PET-OMat-S+D3(BJ) (machine-learned potential) gives the tin magnesium oxide SnMgO2 (P4/nmm) a volume of 14.5 Å3/atom.

PET-MAD-S 1.6 (machine-learned potential) predicts that SnGeSi2O8 (Imm2) has a volume of 9.3 Å3/atom.

DFT (PBE) gives Zn2SSe (P3m1) a calculated E_g (direct) of 1.385 eV.

Experiment gives Pd (Fm-3m) a shear modulus of 44 GPa (ultrasonic pulse-echo overlap), a Young's modulus of 113 GPa (polycrystal, 291 K, cast, static or longitudinal vibrations), a C11 of 234.1 GPa and a C12 of 176 GPa (single crystal, 300 K). DFT (PBE) gives Pd (Fm-3m) a D(E) averaged from about 0.2 eV below to about 0.2 eV above E_F of 2.259 states/eV per atom, an avg. Fermi velocity v_F of 2.783 10⁵ m/s, a shear modulus (VRH average) of 46.23 GPa, a Hill-averaged Young's modulus of 127.3 GPa, an elastic stiffness c11 of 206.1 GPa and an elastic stiffness c12 of 154.4 GPa.